First-principles data

Ba2InO3Br in P4/nmm, no. 129, (001) in-plane biaxial strain of -2% | DFT-PBEsol | atomic volume 19.3 A^3/atom
Ta2N in P63/mmc, no. 194 | DFT (r2SCAN) | heat of formation -0.79 eV/atom [observed: Ta2N (phase not stated): formation enthalpy -270.9 kJ/mol (298 K)]
Cu2In in Cmcm, +1% biaxial strain in the (001) plane | CHGNet 0.3.0 (machine-learned potential) | total energy per atom referenced to zero strain 0.641 meV/atom | average in-plane stress (σxx + σyy)/2 (tensile > 0) 0.651 GPa
Au7Pt in Fm-3m | DFT (r2SCAN) | density ρ 19.00 g/cc | mean NN distance 2.897 angstrom | a-axis length 8.195 angstrom | average nearest-neighbor distance at the 12-coordinate Au site 2.897 angstrom
NbIr2 in Cmcm, no. 63 | hybrid DFT (HSE06) (remark: doubtful: it includes the strain energy of another functional's geometry) | heat of formation -0.57 eV/atom
Rb2LiAgThO4 in Cm, no. 8 | MACE-MPA-0 (machine-learned potential) | Debye temperature from elastic constants 179.7 K
alpha-Ti in P63/mmc, no. 194, uniaxial strain ∥ [11-20]: -1% | TM | atomic volume 17.1 A^3/atom [observed: unstrained Ti (P63/mmc): volume 17.66 Å³/atom (diffraction)]
WPt3 in Pmmm, no. 47 | hybrid DFT (HSE06) | calculated band gap 0.00 eV